formula; symmetry; case; observed; method; remark; result
galena (lead sulfide); -; starting from the Pmmn structure; shear modulus 33 GPa (cubic, polycrystal, 293 K), Young's modulus 68.95 GPa (polycrystal, PECS sintered, resonant ultrasound spectroscopy), Poisson's ratio 0.27 (295 K, Voigt-Reuss-Hill average of measured elastic constants), longitudinal speed of sound 3.77 km/s (galena), transverse speed of sound 1900 m/s, or 1.9 km/s (300 K, ultrasonic pulse-echo); DFT (PBE); -; "shear modulus (Hill average) 29.21 GPa; Young's modulus (Hill average) 73.60 GPa; energy relative to the rocksalt structure -0.08 meV/atom; Poisson's ratio (Hill average) 0.260; longitudinal speed of sound in a polycrystal 3.533 km/s; transverse speed of sound in a polycrystal 2.013 km/s"
ε-Ag₃Sn; Pmmn, orthorhombic; under biaxial strain of +1.2% in the (001) plane; unstrained Ag3Sn (Pmmn): volume 18.49 Å³/atom (diffraction); MACE-MPA-0 (machine-learned potential); -; volume 19.7 Å³ per atom
hexagonal tungsten disilicide; -; under biaxial strain of -1.5% in the (0001) plane; WSi2 (hexagonal, P6222): band gap 0.4 eV (film, from temperature dependence of resistivity, resistivity versus temperature); r2SCAN meta-GGA; -; calculated band gap 0.25 eV
MoZrN₂ (molybdenum zirconium nitride); P6̄m2, hexagonal; -; -; PET-OMAD-S (machine-learned potential); without LO-TO splitting; highest zone-center phonon frequency 594 cm⁻¹
indium antimonide; -; -; Knoop hardness 2.2 GPa (sphalerite, 25 g load), longitudinal speed of sound 3.7 km/s, transverse speed of sound 1.91 km/s (293 K), Debye temperature 203 K (referred to 0 K); DFT (PBE); -; "Vickers hardness (empirical estimate) 3.054 GPa; longitudinal speed of sound in a polycrystal 3.493 km/s; transverse speed of sound in a polycrystal 1.951 km/s; elastic Debye temperature 194.1 K"
alpha-tin monoxide; P4/nmm, tetragonal; under biaxial strain of -3% in the (001) plane; -; PBEsol+D3(BJ); -; density of states within about 0.2 eV of the Fermi level 0.078 states/eV per atom
PbGe₅ (lead germanide); P3m1, trigonal; -; -; DFT (PBE); -; "density 5.859 g/cm³; mean distance to the nearest neighbour 2.541 Å; lattice constant a 4.214 Å; lattice constant c 10.51 Å; mean distance from the Pb site to its 4 nearest neighbours 2.714 Å"
Ga4PAs3; Cm; -; -; r2SCAN meta-GGA; -; "lattice constant a 14.73 Å; lattice constant b 3.956 Å; lattice constant c 6.848 Å; density 5.024 g/cm³; mean distance to the nearest neighbour 2.410 Å; β of the conventional cell 117.7 °"